First-principles data

crystal, space group, system, experimental value, method, volume [Å³/atom]
In2Ga2AsP3, "P3m1, trigonal", -, -, PET-OMAD-S (machine-learned potential), 23.4
ZnScGaS3Te, "P1, triclinic", -, -, MACE-MPA-0+D3(BJ) (machine-learned potential), 24.6
Cs2TlVSe4, I-42m, at 1 GPa, -, r²SCAN, 34.1
ScTiRe4, "F-43m, cubic", -, -, r²SCAN, 16.6
Mo3Rh, "Fm-3m, cubic", -, -, HISS, 14.9
Ca4ZnAl, "P4/mmm, tetragonal", -, -, SCAN+rVV10, 30.4
Na2Li2HfO4, "C2/m, monoclinic", -, -, GGA-PBEsol, 11.9
L12 Fe3Ga, -, -2% (001) biaxial strain, unstrained Fe3Ga (Pm-3m): volume 12.67 Å³/atom (diffraction), vdW-DF2, 12.9